{"compound": "titanium tantalum oxide (TiTaO4)", "space_group": "Cmm2", "method": "GGA-PBEsol", "largest atomic moment [μB]": 0.31, "magnetisation [T]": 0.03, "size of the spin polarisation at Fermi level [%]": 50}
{"compound": "Cr-Al compound Cr4Al", "space_group": "R-3m", "method": "r²SCAN", "largest atomic moment [μB]": 2.48, "magnetisation [T]": 0.00, "lead of parallel spins over the best other order [meV per magnetic atom]": -300}
{"compound": "Ba3Pt", "space_group": "P-3m1", "method": "r2SCAN+rVV10", "largest atomic moment [μB]": 0.06, "magnetisation [T]": 0.00, "size of the spin polarisation at Fermi level [%]": 30}
{"compound": "Co3Si2P4", "space_group": "P2_1/c", "method": "r²SCAN", "remark": "the magnetic order is undecided", "largest atomic moment [μB]": 0.43, "magnetisation [T]": 0.10, "size of the spin polarisation at Fermi level [%]": 85, "lead of parallel spins over the best other order [meV per magnetic atom]": 4}
{"compound": "tantalum vanadium oxide (TaVO4)", "space_group": "Pmm2", "method": "r2SCAN+U", "remark": "the magnetic order is undecided", "largest atomic moment [μB]": 1.55, "magnetisation [T]": 0.06, "lead of parallel spins over the best other order [meV per magnetic atom]": -6}
{"compound": "NiPtRh2O6", "space_group": "R3", "method": "r2SCAN+U", "remark": "the magnetic order is undecided", "largest atomic moment [μB]": 1.66, "magnetisation [T]": 0.00, "lead of parallel spins over the best other order [meV per magnetic atom]": 0.0}
{"compound": "tantalum vanadium boride (Ta3VB8)", "space_group": "Fmmm", "method": "r²SCAN", "largest atomic moment [μB]": 0.92, "magnetisation [T]": 0.10, "size of the spin polarisation at Fermi level [%]": 11, "lead of parallel spins over the best other order [meV per magnetic atom]": 8.5}
{"compound": "strontium lutetium nickel oxide (SrLu2NiO5)", "space_group": "Pnma", "method": "r²SCAN", "largest atomic moment [μB]": 1.52, "magnetisation [T]": 0.00, "lead of parallel spins over the best other order [meV per magnetic atom]": -4}
{"compound": "iron gallium silicide (Fe3Ga2Si3)", "space_group": "P-1", "method": "r²SCAN", "remark": "the magnetic order is undecided", "largest atomic moment [μB]": 0.43, "magnetisation [T]": 0.00, "lead of parallel spins over the best other order [meV per magnetic atom]": -1}
{"compound": "Pa-Fe-Co compound Pa2Fe3Co", "space_group": "Cm", "method": "r²SCAN", "remark": "the magnetic order is undecided", "largest atomic moment [μB]": 2.62, "magnetisation [T]": 0.00, "size of the spin polarisation at Fermi level [%]": 0.00, "lead of parallel spins over the best other order [meV per magnetic atom]": -4}
{"compound": "lanthanum iron rhodium oxide (La2FeRhO6)", "space_group": "P2_1/c", "method": "r2SCAN+U", "largest atomic moment [μB]": 3.92, "magnetisation [T]": 0.00, "lead of parallel spins over the best other order [meV per magnetic atom]": -13}
{"compound": "thorium manganese iron phosphide (ThMn2Fe2P12)", "space_group": "C2/m", "method": "r²SCAN", "largest atomic moment [μB]": 1.29, "magnetisation [T]": 0.10, "size of the spin polarisation at Fermi level [%]": 99, "lead of parallel spins over the best other order [meV per magnetic atom]": 8}
{"compound": "gadolinium pyrosilicate", "space_group": "P2_1/c", "method": "r²SCAN", "remark": "the magnetic order is undecided", "largest atomic moment [μB]": 6.88, "magnetisation [T]": 0.00, "lead of parallel spins over the best other order [meV per magnetic atom]": -1}
{"compound": "NbEuNaKO5", "space_group": "P4/nmm", "method": "r²SCAN", "remark": "the magnetic order is undecided", "largest atomic moment [μB]": 6.04, "magnetisation [T]": 0.53, "lead of parallel spins over the best other order [meV per magnetic atom]": -4}
{"compound": "LaCr3O6", "space_group": "C2/m", "method": "r2SCAN+U", "largest atomic moment [μB]": 2.43, "magnetisation [T]": 0.00, "lead of parallel spins over the best other order [meV per magnetic atom]": -41}
{"compound": "sodium iron phosphide (NaFe4P12)", "space_group": "Im-3", "method": "r²SCAN", "largest atomic moment [μB]": 0.69, "magnetisation [T]": 0.13, "size of the spin polarisation at Fermi level [%]": 84, "lead of parallel spins over the best other order [meV per magnetic atom]": 10}
{"compound": "Nb5MoB12", "space_group": "Pmmm", "method": "r²SCAN", "remark": "the magnetic order is undecided", "largest atomic moment [μB]": 0.34, "magnetisation [T]": 0.03, "size of the spin polarisation at Fermi level [%]": 5, "lead of parallel spins over the best other order [meV per magnetic atom]": 0.4}
{"compound": "ordered CdMn2Se0.75S2.25", "space_group": "P-4m2", "method": "r²SCAN", "largest atomic moment [μB]": 4.17, "magnetisation [T]": 0.00, "lead of parallel spins over the best other order [meV per magnetic atom]": -163}
{"compound": "Mn-Fe-Ni compound MnFeNi6", "space_group": "P4/mmm", "method": "r²SCAN", "largest atomic moment [μB]": 3.57, "magnetisation [T]": 1.44, "size of the spin polarisation at Fermi level [%]": 30, "lead of parallel spins over the best other order [meV per magnetic atom]": 63}
{"compound": "Mg2FeGaAl2O8", "space_group": "P2221", "method": "r2SCAN+U", "largest atomic moment [μB]": 4.02, "magnetisation [T]": 0.00, "lead of parallel spins over the best other order [meV per magnetic atom]": -7}
{"compound": "alpha-manganese selenide", "method": "r2SCAN+U", "largest atomic moment [μB]": 4.49, "magnetisation [T]": 0.00, "lead of parallel spins over the best other order [meV per magnetic atom]": -43}
{"compound": "Fe-Co-Cu compound FeCo6Cu", "space_group": "Fm-3m", "method": "r²SCAN", "largest atomic moment [μB]": 2.91, "magnetisation [T]": 1.82, "size of the spin polarisation at Fermi level [%]": 62, "lead of parallel spins over the best other order [meV per magnetic atom]": 131}
{"compound": "PdO2", "space_group": "P42/mnm", "method": "r²SCAN", "remark": "the magnetic order is undecided", "largest atomic moment [μB]": 0.05, "magnetisation [T]": 0.05, "size of the spin polarisation at Fermi level [%]": 29, "lead of parallel spins over the best other order [meV per magnetic atom]": 0.0}
{"compound": "Co-Ni compound CoNi3", "space_group": "P6_3/mmc", "method": "OFR2", "largest atomic moment [μB]": 1.87, "magnetisation [T]": 1.06, "size of the spin polarisation at Fermi level [%]": 80, "lead of parallel spins over the best other order [meV per magnetic atom]": 51, "experimental value": "CoNi3 (alloy, Fm-3m): saturation moment per atom 0.9625 μB (magnetic induction); CoNi3 (Fm-3m): ordered moment 1.9 μB (for Co, neutron diffraction)"}
{"compound": "RbMoBr4", "space_group": "P21/c", "method": "r²SCAN", "largest atomic moment [μB]": 2.14, "magnetisation [T]": 0.00, "lead of parallel spins over the best other order [meV per magnetic atom]": -5}
{"compound": "HfMnB4", "space_group": "Cmmm", "method": "r²SCAN", "largest atomic moment [μB]": 1.74, "magnetisation [T]": 0.00, "size of the spin polarisation at Fermi level [%]": 0.00, "lead of parallel spins over the best other order [meV per magnetic atom]": -29}
{"compound": "cesium chromium telluride (Cs2Cr2Te3)", "space_group": "P-1", "method": "r²SCAN", "remark": "the magnetic order is undecided", "largest atomic moment [μB]": 3.67, "magnetisation [T]": 0.08, "lead of parallel spins over the best other order [meV per magnetic atom]": -39}
{"compound": "Ni2MnS3", "space_group": "P63/mmc", "method": "r²SCAN", "largest atomic moment [μB]": 4.18, "magnetisation [T]": 0.00, "lead of parallel spins over the best other order [meV per magnetic atom]": -279}
{"compound": "nickel platinum oxide (NiPtO2)", "space_group": "I4_122", "method": "r2SCAN+U", "largest atomic moment [μB]": 1.61, "magnetisation [T]": 0.00, "lead of parallel spins over the best other order [meV per magnetic atom]": -38.8}
{"compound": "hafnium tantalum iron antimonide (HfTa2Fe3Sb3)", "space_group": "Imm2", "method": "r²SCAN", "largest atomic moment [μB]": 0.88, "magnetisation [T]": 0.00, "size of the spin polarisation at Fermi level [%]": 0.00, "lead of parallel spins over the best other order [meV per magnetic atom]": -6}
{"compound": "rubidium molybdenum oxide (Rb3MoO4)", "space_group": "Pnma", "method": "r2SCAN+U", "remark": "the magnetic order is undecided", "largest atomic moment [μB]": 0.40, "magnetisation [T]": 0.07, "lead of parallel spins over the best other order [meV per magnetic atom]": 0.0}
{"compound": "barium manganese oxide (Ba6Mn5O15)", "space_group": "R32", "method": "r2SCAN+U", "largest atomic moment [μB]": 4.18, "magnetisation [T]": 0.00, "lead of parallel spins over the best other order [meV per magnetic atom]": -67}